First-principles data

BaAu2SiTe3Se (P1), +0.8% uniaxial deformation along [100]; evGW0@r²SCAN; calculated lowest direct bandgap 1.695 eV
ordered Mg0.75Cd0.25O (Pmmm), -0.75% uniaxial deformation along [100]; DFT-r2SCAN; lowest Γ-point phonon frequency excluding acoustic modes (imaginary reported as negative) 126.6 1/cm; ⟨ε∞⟩ 3.567; directionally averaged long-wavelength refractive index 1.889
HgCd3S3Te (R3m); Stillinger-Weber (force field); cell volume per atom 27 Å^3/atom
TlCdInCl6 (P312); DFT-PBEsol; elastic-constant Debye temperature TD 143.5 K
AuAs (P4/nmm), at the lattice parameters of InAs; r²SCAN+rVV10; DOS near EF (about ±0.2 eV) 0.665 states/eV per atom; mean Fermi velocity ⟨vF⟩ 5.229 10⁵ m/s
W2CuPd3 (Pmm2); DFT-HSE06; calculated band gap Eg 0.0 eV
WMo2SSe5 (Cm); BEEF-vdW; cell volume per atom 22 Å^3/atom
Sc3RuAg2 (P4/mmm); PET-OMat-S (machine-learned potential); lowest Γ-point phonon frequency excluding acoustic modes (imaginary reported as negative) 73.58 1/cm
KCoO2 (P4/nmm), -1% biaxial strain in the (001) plane; B3LYP (remark: not the ground state); largest atomic spin magnetic moment 2.878 μ_B; E(ε) − E(0) 1.639 meV per atom; mean in-plane normal stress in the tension-positive convention -1.782 GPa
SrGa4 (Fmmm); r²SCAN+D3(BJ) (remark: doubtful); DOS near EF (about ±0.4 eV) 0.193 states/eV per atom
scandium(III) bromide (ScBr3) (R-3); PET-OMAD-S+D3(BJ) (machine-learned potential); cell volume per atom 28 Å^3/atom
MgIr2 (Fd-3m); DFT-PBEsol; cell volume per atom 16 Å^3/atom; vs measured: MgIr2 (P63/mmc): volume 16.17 Å³/atom (diffraction)
Na3As-type trisodium antimonide; DFT-PBEsol; cell length a 5.304 Å; unit cell dimension c 9.433 Å; ρ 2.756 g cm⁻³; mean nearest-neighbour distance 3.100 Å; vs measured: a = 5.36, c = 9.5 Å (α, hexagonal), density 2.69 g/cm³ (Na3As type, X-ray density)
TaMoIr2 (Pmmm); DFT-PBEsol; lowest Γ-point phonon frequency excluding acoustic modes (imaginary reported as negative) 103.3 1/cm; total EPC strength λ 0.529; electron mean free path λ (300 K) 7.240 nm
Y6Zn2AlIn3 (I4mm); DFT-PBEsol; lowest Γ-point phonon frequency excluding acoustic modes (imaginary reported as negative) 68.87 1/cm
InGa4N2As3 (R3m); DFT-PBEsol (remark: without LO-TO splitting); maximum zone-center phonon frequency (no LO-TO splitting) 605 1/cm
PtTe (R-3m), (0001)-plane biaxial strain: +1.6%, cell clamped out of plane; HISS; calculated band gap Eg 0.0 eV; vs measured: unstrained PtTe (R-3m): band gap 0 eV (a metal, no gap)
Pt7Ni2 (P-31m), at a pressure of 7.5 GPa; DFT (LDA); DOS near EF (about ±0.2 eV) 1.670 states/eV per atom; degree of spin polarisation around EF -36.59 %; largest atomic spin magnetic moment 0.796 μ_B
Fe2RuIn3 (P4/mmm); SevenNet-l3i5 (machine-learned potential); G_VRH 29.11 GPa; VRH Young's modulus 80.38 GPa; C11 118.4 GPa; C12 97.04 GPa; C13 116.3 GPa; C33 171.7 GPa
Zn3InAlS6 (R3); DFT-PBEsol; ⟨ε∞⟩ 5.930; directionally averaged long-wavelength refractive index 2.435; refractive index difference ne − no 0.029
NaLi3HfS4 (P-43m); vdW-DF3-opt1; hole effective mass (harmonic mean over directions) 1.938 m₀; G_VRH 7.81 GPa; VRH Young's modulus 21.15 GPa; C11 48.23 GPa; C12 12.33 GPa; C44 4.12 GPa
Cu2CdTiS2Se2 (Fmm2); DFT-r2SCAN; ρ 4.894 g cm⁻³; mean nearest-neighbour distance 2.352 Å; cell length a 7.955 Å; lattice parameter b 7.966 Å; unit cell dimension c 10.91 Å; mean distance between the titanium site and the 4 closest atoms 2.354 Å
Ta2O5 (Cmmm); DFT-HSE06; calculated lowest direct bandgap 4.307 eV; vs measured: Ta2O5 (Amm2): band gap 4.0 eV (powder, diffuse reflectance)
Hg3Zn2Te5 (I-4m2), +2.4% uniaxial strain along [001]; Stillinger-Weber (force field) (remark: without LO-TO splitting); maximum zone-center phonon frequency (no LO-TO splitting) 258 1/cm
CsLiTeCl6 (P312), at 4 GPa; DFT-r2SCAN; calculated band gap Eg 2.6 eV
Mg4VSbAs6 (Cm); DFT-PBEsol; lowest Γ-point phonon frequency excluding acoustic modes (imaginary reported as negative) 28.12 1/cm
Pd2RhAl (P4/mmm); DFT-PBEsol; elastic-constant Debye temperature TD 373.6 K
Pb3Sn2S3Se2 (R3m); r²SCANh+SOC; calculated lowest direct bandgap 0.155 eV
indium(II) sulfide (InS) (P-6m2); rVV10; formation enthalpy -0.6 eV per atom; vs measured: InS (Pnnm): formation enthalpy -138.1 kJ/mol (298.15 K)
BaRu2AsP (I4mm); DFT-HSE06; formation enthalpy -1.0 eV per atom
Cd4SnS5 (I4/mmm); PET-MAD-S 1.6 (machine-learned potential); cell volume per atom 21 Å^3/atom
Mn2FeCo (Pmm2), at a pressure of 4 GPa; PET-OMat-S (machine-learned potential); cell volume per atom 10 Å^3/atom